Simulation summary

optB88-vdW predicts that wurtzite GaN has a volume of 11.8 Å³ per atom. In experiments on it, the volume is 11.52 Å³/atom (diffraction).
PBE+D3 gives AgBi2 in P6/mmm a volume of 27.9 Å³ per atom.